- ordered Sc0.5Al0.5N (C2/m, #12), -3% uniaxial strain parallel to [001]: HSE06 calculated smallest direct gap 2.735 eV
- C40 chromium disilicide, under biaxial strain of -0.75% in the (0001) plane: r2SCAN calculated smallest direct gap 0.827 eV [observed: unstrained CrSi2 (P6222): smallest direct gap = 0.67 eV (optical absorption)]
- cubic scandium nitride: HSE06 calculated smallest direct gap 2.028 eV [observed: smallest direct gap = 2.1 eV (rock-salt)]
- Ga3PAs2 (Imm2): HSE06 calculated smallest direct gap 1.858 eV
- ZrAl2CaO6 (R32, #155): HSE06@PBE calculated smallest direct gap 5.692 eV
- rhombohedral cadmium titanate, under biaxial strain of +2% in the (0001) plane: LDA calculated smallest direct gap 3.081 eV [observed: CdTiO3 (R-3): band gap = 3.98 eV (film, 125.07 nm, UV-Vis transmission)]
- Hf2GeSiO8 (Cmmm): r2SCAN calculated smallest direct gap 2.246 eV
- ordered SnS0.5Se1.5, two-dimensional crystal: HSE06 calculated smallest direct gap 1.636 eV